Simulation summary

We ran rVV10+SOC on TiV2SnS8 (space group P2/m) and found that its theoretical E_g is 0.0 eV.

When rhombohedral potassium metaniobate (space group R3m) (-4.5% (11-20) biaxial strain, out-of-plane dimension fixed) is calculated with PBEsol, the E(ε) − E(0) is 66.03 meV per atom and the mean in-plane normal stress in the tension-positive convention is -21.48 GPa.

When CaRh2O6 (space group P-31m) (at the lattice parameters of SrRh2O6) is calculated with r2SCAN (remark: doubtful: the average over energy may be far from the value at the Fermi level itself, and can even change the other way), the density of electronic states g(E) within roughly 0.2 eV on either side of the Fermi level is 0.515 states/eV per atom.

When C2MgN2Se2 (space group P2_1/c) is calculated with HSE06+D3, the unit cell dimension a is 5.567 Å, the b-axis length is 4.014 Å, the c-axis length is 12.91 Å, the density is 2.700 g/cm³, the average nearest-neighbor distance is 1.470 Å and the conventional unit cell angle β is 92.29 degrees.

We ran PBEsol on LaLuAl2O6 (space group R32) and found that its density is 7.416 g/cm³, its average nearest-neighbor distance is 1.976 Å, its unit cell dimension a is 5.297 Å, its c-axis length is 12.82 Å and its mean distance between the lutetium site and the 3 closest atoms is 2.226 Å.

When Ca3In2O6 (space group I4/mmm) (at 12 GPa) is calculated with LDA, the cell volume per atom is 13 Å³ per atom.

When MgIn2SeSTe2 (space group Pc) is calculated with PBEsol, the formation energy per atom is -0.6 eV atom⁻¹.

When HfSn4S7Se3 (space group P3m1) is calculated with SOGGA, the reciprocal of the direction-averaged inverse hole effective mass is 0.326 m_0.

We ran PBEsol on Hg3Zn5S6Se2 (space group P3m1) (+1.6% biaxial strain in the (0001) plane) and found that its cell volume per atom is 23 Å³ per atom.

When VIn4 (space group Im-3m) is calculated with r2SCAN, the formation energy per atom is 0.0 eV atom⁻¹.

When Cu2CoAl2 (space group I4/mmm) is calculated with r2SCAN, the density of electronic states g(E) within roughly 0.2 eV on either side of the Fermi level is 0.485 states/eV per atom, the spin polarization near E_F is -46.37 % and the largest local magnetic moment (spin contribution) is 1.669 μB.

When WRuIr2O8 (space group Cmm2) is calculated with PET-MAD-S 1.6 (machine-learned potential), the lowest optical phonon frequency at Γ (imaginary shown as negative) is 128.2 cm-1.

We ran PET-OMAD-S (machine-learned potential) on AuZn2Ag (space group P4/mmm) and found that its cell volume per atom is 15 Å³ per atom. As measured, AuZn2Ag (Fm-3m) has a volume of 15.60 Å³/atom (diffraction).

When pyrochlore Lu2V2O7 (space group Fd-3m) (non-spin-polarized) is calculated with r2SCAN+rVV10, the density of electronic states g(E) within roughly 0.4 eV on either side of the Fermi level is 0.878 states/eV per atom.

When Zr4SiCdC2 (space group P-6m2) is calculated with LDA (remark: doubtful: it includes the strain energy of another functional's geometry), the formation energy per atom is -0.7 eV atom⁻¹.

When Ni2Co5Cu (space group Cmmm) is calculated with HSE06 (remark: doubtful: it includes the strain energy of another functional's geometry), the formation energy per atom is 0.0 eV atom⁻¹.

When TlTaF8 (space group Amm2) is calculated with PET-MAD-S 1.6 (machine-learned potential), the formation energy per atom is -2.9 eV atom⁻¹.

When C10Br8N2 (space group P2_1/c) (under an applied pressure of 1 GPa) is calculated with LDA, the cell volume per atom is 18 Å³ per atom.

When Mo3VSe8 (space group Pmm2) is calculated with r2SCAN, the theoretical E_g is 0.0 eV.

When Hf8Mo (space group I4/mmm) is calculated with GAM, the cell volume per atom is 22 Å³ per atom.

We ran HSE06 on InMnGaH6 (space group P312) and found that its theoretical E_g is 0.0 eV.

When Sc2Y2GaN5 (space group R-3m) is calculated with LDA (remark: doubtful: it includes the strain energy of another functional's geometry), the formation energy per atom is -1.7 eV atom⁻¹.

When IrPt5Cu4 (space group P4/mmm) is calculated with r2SCAN, the cell volume per atom is 14 Å³ per atom.

When Yb2AgAuIn4 (space group Amm2) (+3% uniaxial strain along [010]) is calculated with LDA, the density of electronic states g(E) within roughly 0.2 eV on either side of the Fermi level is 0.347 states/eV per atom.